Computed values

1. Au4MnHf [C2/m], [010], [100] shear strain component = +3%: HISS net spin moment 0.78 μB/atom
2. ordered Ta0.2Nb0.8 [I4/m]: PET-MAD-S 1.6 (machine-learned potential) Hill shear modulus 17.71 GPa, Hill-averaged Young's modulus 50.43 GPa, second-order elastic constant C11 135.4 GPa, second-order elastic constant C12 100.8 GPa, second-order elastic constant C13 96.07 GPa, second-order elastic constant C33 140.9 GPa
3. rhombohedral FeLaO3, uniaxial strain ε = -1% along [0001]: r2SCAN+rVV10 atomic volume 12.0 Å3/atom [observed: unstrained FeLaO3 (Pnma): volume 12.10 Å³/atom (50 K, diffraction)]
4. In3AuBa [I4mm]: r2SCAN+rVV10 calculated bandgap energy 0.00 eV
5. V2MoS5Te [P3m1], on the lattice of W2MoS5Te: HISS largest local spin magnetic moment μ_spin 1.710 μ_B
6. CuCa2O2I [R-3m]: M06 calculated bandgap energy 4.18 eV
7. Ga2ZnGeN4 [Pm]: r²SCAN formation energy from the elements -0.45 eV atom⁻¹
8. GaPd2La [P6_3/mmc]: HSE06 atomic volume 20.6 Å3/atom
9. Ga3TlSr2P4 [Cm]: r²SCAN mean interatomic distance between gallium and its 4 nearest neighbouring atoms 2.480 Å, mean interatomic distance between thallium and its 4 nearest neighbouring atoms 2.655 Å
10. Ag2CaO4 [I4_1/a]: WC atomic volume 12.6 Å3/atom
11. VAl3Fe6Si2 [Cmmm], uniaxial strain ε = +1.6% along [001]: r²SCAN atomic volume 11.1 Å3/atom
12. ZrSi2C3 [Imm2], (100) plane strained biaxially by -3.6%: PET-MAD-S 1.6 (machine-learned potential) atomic volume 11.5 Å3/atom